Calculated properties

[r2SCAN] Lu15In4TiN20 (R3m): calculated energy gap = 0.00 eV
[HSE06] CaZnPbAs2 (R3m): calculated energy gap = 0.87 eV
[HSE06] Ge20Si3 (Pm-3n): calculated energy gap = 1.78 eV
[r2SCAN+rVV10] BiGaHf2Ti4O16 (P2/c): calculated energy gap = 2.11 eV
[HSE06] stishovite (SiO2) (P42/mnm): calculated energy gap = 7.65 eV; vs experiment: optical gap 8.75 eV (single crystal, 290 K, optical absorption threshold)
[HSE06] α-PbO (P4/nmm): calculated energy gap = 1.96 eV; vs experiment: band gap 1.96 eV (α, direct)
[HSE06] PbTi3O7 (C2/c): calculated energy gap = 3.79 eV
[r2SCAN] NaCaPd6 (P63/mmc): calculated energy gap = 0.00 eV
[r2SCAN+rVV10] Fe4C13O12S4 (P-1): calculated energy gap = 2.74 eV
[HSE06] Cu11MnSiO4(PO4)3 (Pm): calculated energy gap = 1.97 eV
[HSE06] Ga7As5Se3 (P213): calculated energy gap = 1.56 eV
[HSE06] LaBiOS2 (Pmn21): calculated energy gap = 1.31 eV; vs experiment: LaBiOS2 (P4/nmm): optical gap 1.0 eV (from a Tauc plot that assumes a direct transition, at an unstated temperature, by diffuse reflectance, on a powder)
[HSE06] MgSe (P63/mmc): calculated energy gap = 3.06 eV; vs experiment: MgSe (zinc blende, F-43m): band gap 4.05 eV (300 K)
[DD-RSH-CAM with spin-orbit coupling] HgZn2Si3As6 (Fdd2): calculated energy gap = 1.59 eV
[r2SCAN] LaIr2Ga2 (P4/nmm): calculated energy gap = 0.00 eV
[r2SCAN] alpha-FeP4 (P21/c): calculated energy gap = 1.23 eV; vs experiment: band gap 0.32 eV (monoclinic, 300 K, thermal gap, twice the resistivity activation energy, resistivity vs temperature)